Simulation summary

r2SCAN predicts that MnSb2O6 in P-31m has a total magnetic moment per atom of 0.56 μB per atom. When it is measured, the saturation moment per atom is 0.5444 μB (powder, in a saturating field, 2.4 K, pulsed-field magnetisation up to 25 T).

PBEsol predicts that ZrIr₂Co in C2/m, no. 12 has a density of states N(E) averaged over approximately E_F ± 0.4 eV of 0.977 states/eV per atom.

PBEsol gives Mg2Y3Li in P4/mmm a bulk modulus K of 39 GPa.

AM05 gives CaBi2SnO6 in R3 (at 6 GPa) an average ε_∞ of 5.647, a n_∞ (orientational average) of 2.376 and an optical anisotropy Δn (n_e − n_o) of -0.088.

HSE06 predicts that Ti₂ZrZn₃ in P4/mmm, no. 123 has a theoretical E_gap of 0.00 eV.

PET-OMat-S (machine-learned potential) predicts that ZrMo₂SiC₄ in P3m1, no. 156 (-0.5% (101̄0) biaxial strain) has a strain energy of 0.562 meV per atom and a direction-averaged in-plane stress σ_ip (positive for tension) of -1.356 GPa.

PBEsol predicts that LaPdZnGe₂ in I4̄m2, no. 119 has an electrical resistivity at 300 K of 24.4 μΩ·cm.

RPA@r2SCAN gives LaAl₂GaN₄ in Pmm2, no. 25 an E_form of -1.04 eV atom⁻¹.

r2SCAN+D3(BJ) predicts that Hf₂PtSe₂S₂Te₂ in Cm, no. 8 has an average distance from Se to its 3 nearest neighbors of 2.606 Å and an average distance from S to its 3 nearest neighbors of 2.501 Å.

PBEsol predicts that YPdZnGa₂ in I4̄m2, no. 119 has a bulk modulus K of 104 GPa.

r2SCAN+rVV10 gives NbWSe₄ in Cm, no. 8 a min. optical phonon freq. at Γ (imag. as negative) of 97.73 cm-1.

vdW-DF-cx predicts that IrAg5 in Cmmm has an E_form of 0.27 eV atom⁻¹.

B3LYP predicts that LuMoO₄I in C2/m, no. 12 (remark: without LO-TO splitting) has a maximum zone-center phonon frequency (no LO-TO splitting) of 954 cm-1.

SOGGA predicts that YScAl₄ in F4̄3m, no. 216 has a ν_H of 0.191, a longitudinal sound velocity v_l (polycrystalline) of 7.151 km/s, a polycrystalline shear wave velocity of 4.418 km/s and an elastic Debye temperature θ_D of 546.0 K.

PBEsol predicts that K₂WOCl₅ in I4mm, no. 107 (at the lattice parameters of Rb₂WOCl₅) (remark: without LO-TO splitting) has a maximum zone-center phonon frequency (no LO-TO splitting) of 950 cm-1.

SOGGA predicts that NaLu₂NbO₆ in R3, no. 146 has an average ε_∞ of 4.313, a n_∞ (orientational average) of 2.077 and an optical anisotropy Δn (n_e − n_o) of -0.058.